| compound | symmetry | case | method | volume [Å³/atom] | expt. |
|---|---|---|---|---|---|
| rhombohedral Bi2Te3 | - | +3% uniaxial strain along [11-20] | GFN1-xTB (tight binding) | 30.3 | unstrained Bi2Te3 (R-3m): volume 33.95 Å³/atom (diffraction) |
| La2AgAu | R3m, No. 160 | - | LAK | 33.0 | - |
| HfTeH2 | R3m | - | GGA-PBEsol | 13.3 | - |
| Si5CGe4 | I-4m2, No. 119 | at 12 GPa | rMS-RPBEl | 17.0 | - |
| LiAgS | Cmme, No. 67 | - | GGA-PBEsol | 18.5 | - |
| Ca2Pd3In | R-3m, No. 166 | - | MACE-MPA-0 (machine-learned potential) | 20.8 | - |
| CdZn5Se2Te4 | P3m1, No. 156 | - | r²SCAN | 27.7 | - |
| Sc2Se3 | Pnma, No. 62 | +4.5% biaxial strain in the (001) plane | DFT-LDA | 20.8 | - |
| Mg3PtAl3Si2 | P-62m | - | rVV10 | 17.6 | - |
| MgSc3Pt2 | P4/mmm, No. 123 | - | MS1 | 19.3 | - |
| In4As3N | Pm-3m, No. 221 | - | r²SCAN | 20.7 | - |
| PtPd5GeSi2 | Amm2, No. 38 | - | r²SCAN | 14.6 | - |